With DFT-r2SCAN, we obtain for Ag2As2O7Sr (P1, No. 1) a net magnetic moment of 0.0 μB/atom.
Calculations on half-Heusler GeInLi (F-43m, No. 216) with DFT-r2SCAN yield a theoretical band gap of 0.0 eV.
With DFT-r2SCAN, we obtain for Cu3Ga5N4V12 (R3, No. 146) a bulk modulus of 222 GPa.
With r²SCAN+U, we obtain for AlVO3 (C2/c) a largest atomic moment of 1.55 μB, a magnetisation of 0.00 T and a lead of parallel spins over the best other order of -30 meV per magnetic atom.
Calculations on Ta5NbC4 (C2/m) with DFT-r2SCAN yield a density of 13.49 g/cm³, an energy above competing phases of 85 meV/atom, a cohesive energy of 8.29 eV/atom and a states at Fermi level of 0.23 per eV per atom.
With a learned potential, on a structure that the potential relaxed and DFT didn't, we obtain for KNaO6TcV (P4/nmm, No. 129) a volume by a learned potential, on a structure that it relaxed and DFT didn't of 10.92 Å³ per atom, a formation energy by a learned potential, on a structure that it relaxed and DFT didn't of -1.971 eV per atom and an energy above rivals by a learned potential, on a structure that it relaxed and DFT didn't of 120 meV per atom.
Calculations on Al3CuO6 (R-3, No. 148) with DFT-r2SCAN yield a density of 4.58 g/cm³, an energy above competing phases of 26 meV/atom and a cohesive energy of 5.78 eV/atom.
With DFT-r2SCAN, we obtain for TaRhZn (P-62m) (no spin) a density of 12.92 g/cm³, a cohesive energy of 5.36 eV/atom and a states at Fermi level of 0.823 per eV per atom.
With r²SCAN+U+rVV10, we obtain for Mn2O6UZn (R3, No. 146) a density of 7.02 g/cm³ and an energy above competing phases of 64 meV/atom.
With DFT-r2SCAN, we obtain for Fe2GeW4 (Pnma, No. 62) a density of 15.34 g/cm³, an energy above competing phases of 134 meV/atom, a cohesive energy of 6.33 eV/atom and a states at Fermi level of 0.55 per eV per atom.
With DFT-r2SCAN, we obtain for Ag4CaO3 (P1, No. 1) a formation energy of -0.9 eV/atom.
Calculations on FeS (I-4m2, No. 119) with DFT-r2SCAN yield a volume of 19 Å³/atom. As measured, FeS (P-62c) has a volume of 15.10 Å³/atom (diffraction).
With DFT-r2SCAN, we obtain for Li3Nb4O12 (P1, No. 1) a volume of 11 Å³/atom.
Calculations on Al2Nd4O9 (P21/c, No. 14) with DFT-r2SCAN (remark: 4f levels left out) yield a theoretical band gap of 4.6 eV.
Calculations on Cu3GaO6 (Pc, No. 7) with DFT-r2SCAN yield a theoretical band gap of 0.8 eV.
With r²SCAN+rVV10, we obtain for B-Ta2O5 (C2/c) (no spin) a formation energy of -3.1 eV/atom. Experiment gives Ta2O5 (phase not stated) a formation enthalpy of -486 kcal/mol (298 K).
With DFT-r2SCAN, we obtain for C2Mo2Ta (Cmc21, No. 36) a density of 11.03 g/cm³, an energy above competing phases of 17 meV/atom, a cohesive energy of 7.23 eV/atom and a states at Fermi level of 0.40 per eV per atom.
Calculations on N5Ti4Y (P21/m, No. 11) with DFT-r2SCAN yield a formation energy of -1.9 eV/atom.
Calculations on TcOsB4 (P-6m2) with DFT-r2SCAN yield a formation energy of -0.4 eV/atom.
Calculations on HgNa2Sn (Cmcm, No. 63) with r²SCAN+rVV10 yield a bulk modulus of 21 GPa.
Calculations on ZnO (P63/mmc) with DFT-HSE06 yield a theoretical band gap of 2.5 eV. When ZnO (P63mc) is measured, the band gap is 3.3 eV (298 K).
With DD-RSH-CAM with spin-orbit coupling, we obtain for BaSrYTaO6 (P21) a theoretical excess of the least direct gap over the band gap by DD-RSH-CAM of 0.05 eV.
Calculations on SnSe7 (P-1) with r²SCAN+rVV10 yield a volume of 27 Å³/atom.
Calculations on the (0001) surface of Ti2V (P-3m1) with r²SCAN+D4 yield a work function of 3.3 eV.